DFT results

gamma-CsPbI₃, +1% (001) biaxial strain by HSE06 -> theoretical E_gap 3.22 eV
K₂MgC₂O₆ (R3̄m, No. 166) by evGW0@PBEsol -> theoretical E_gap 7.70 eV
BeCu₂BrCl₃ (Cm, No. 8) by HSE06 -> theoretical E_gap 3.92 eV
Sb₂Te₂S (C2/m, No. 12) by PBE0 -> theoretical E_gap 0.94 eV
Sr₂ScTaO₆ (P4/mmm, No. 123), constrained to the Ba₂ScTaO₆ lattice by ωB97X -> theoretical E_gap 9.63 eV
KGaO₂ (Pna2₁, No. 33), constrained to the KAlO₂ lattice by HSE06 -> theoretical E_gap 5.18 eV
Ta₂CrIr (P4/mmm, No. 123), -1.2% (001) biaxial strain by HSE06 -> theoretical E_gap 0.00 eV
Li₂SrO₂ (P3̄m1, No. 164) by HSE06 -> theoretical E_gap 5.82 eV
cubic BaF₂, initial symmetry C2/m by HSE06 -> theoretical E_gap 8.74 eV [experiment: band gap 10.6 eV (probably a direct gap, at 298 K, by two-photon absorption)]
Ge₂Si₂C (R3m, No. 160), +2.4% biaxial strain in (0001), no Poisson relaxation by HSE06 -> theoretical E_gap 0.00 eV
HgGePAs (I2₁2₁2₁, No. 24), constrained to the CdGePAs lattice by HSE06 -> theoretical E_gap 0.20 eV
ZnIn4P4S (R3m) by MS1 -> theoretical E_gap 0.99 eV
Cu3Au-type Pt₃In, +1.6% biaxial strain in (111), no Poisson relaxation by HSE06 -> theoretical E_gap 0.00 eV [experiment: unstrained Pt3In (Cu3Au type, Pm-3m): band gap 0 eV (a metal, no gap)]
Ta₅V (P3̄m1, No. 164) by MS-PBEl -> theoretical E_gap 0.00 eV
Sn2GaO (R3m) by HSE06 -> theoretical E_gap 0.00 eV
phenacite-type Ge₃N₄ by HSE06 -> theoretical E_gap 3.84 eV